Calculated properties

RuIr₅ (space group C2/m) / PET-OMat-S (machine-learned potential) / average volume per atom: 14.4 Å3/atom
ordered BaZr₀.₅Ti₀.₅O₃ (space group P4/mmm) / rigid-ion Morse (force field) / average volume per atom: 13.8 Å3/atom
LiSi₂N₃ (space group Cmc2₁) / PET-OMat-S (machine-learned potential) / average volume per atom: 9.9 Å3/atom
Hg2TeSe (space group P-4m2) / SevenNet-l3i5 (machine-learned potential) / average volume per atom: 33.9 Å3/atom
Al (space group Fm3̄m) / LDA / average volume per atom: 15.8 Å3/atom [experimental value: volume = 16.60 Å³/atom (diffraction)]
KO3Br (space group R3m) / r2SCAN / average volume per atom: 16.9 Å3/atom [experimental value: volume = 16.95 Å³/atom (diffraction)]
ordered In₀.₂₅Ga₀.₇₅P₀.₂₅As₀.₇₅ (space group Pm) / LDA / average volume per atom: 22.7 Å3/atom
Ca2ZnN2 (space group I4/mmm) / LDA / average volume per atom: 15.2 Å3/atom [experimental value: volume = 16.26 Å³/atom (diffraction)]
TiP-type ZrAs / MACE-MPA-0 (machine-learned potential) / average volume per atom: 20.5 Å3/atom [experimental value: volume = 20.16 Å³/atom (diffraction)]
SrCaC₂H₄O₆Cl₂ (space group Cm) / PBEsol / average volume per atom: 12.3 Å3/atom
diamond-cubic Ge (space group Fd3̄m) / LDA / average volume per atom: 21.8 Å3/atom [experimental value: volume = 22.64 Å³/atom (298 K, diffraction)]
Cd₂HgSTe₂ (space group Imm2) / rev-vdW-DF2 / average volume per atom: 32.8 Å3/atom
Y₃InAs₂Br₆ (space group Fmmm) / MACE-MPA-0 (machine-learned potential) / average volume per atom: 31.7 Å3/atom
δ′-Ti2N (space group I41/amd) / PBEsol / average volume per atom: 12.3 Å3/atom [experimental value: volume = 12.58 Å³/atom (diffraction)]
YTaBr₈ (space group P2) / LDA / average volume per atom: 29.8 Å3/atom
alpha-Bi2O3 (space group P21/c) / PBEsol / average volume per atom: 16.2 Å3/atom [experimental value: volume = 16.47 Å³/atom (diffraction)]
ordered Hf₀.₂₅Zr₀.₂₅Ti₀.₅O₂ (space group Pm) / PBE / average volume per atom: 19.0 Å3/atom
Mg₃Cd₂ZnO₆ (space group C2/m) / MACE-MPA-0 (machine-learned potential) / average volume per atom: 11.1 Å3/atom
Re₃Ni (space group P6₃/mmc) / PET-OMat-S (machine-learned potential) / average volume per atom: 13.9 Å3/atom
SrPbZrTiO₆ (space group I4̄) / PBE / average volume per atom: 13.3 Å3/atom
ordered In₀.₂₅Al₀.₁₂₅Ga₀.₆₂₅ (space group Fmmm) / PET-OMat-S (machine-learned potential) (remark: doubtful: it relaxed to a cell whose proportions differ from the given one's by over 8%) / average volume per atom: 20.9 Å3/atom
ordered ScAl₀.₅Ga₀.₅O₃ (space group R3) / PBE / average volume per atom: 10.6 Å3/atom
Ti4Al3Si4Ge (space group C2) / PBE / average volume per atom: 15.3 Å3/atom
Y₂BiNbO₇ (space group Imma) / PW91 / average volume per atom: 14.2 Å3/atom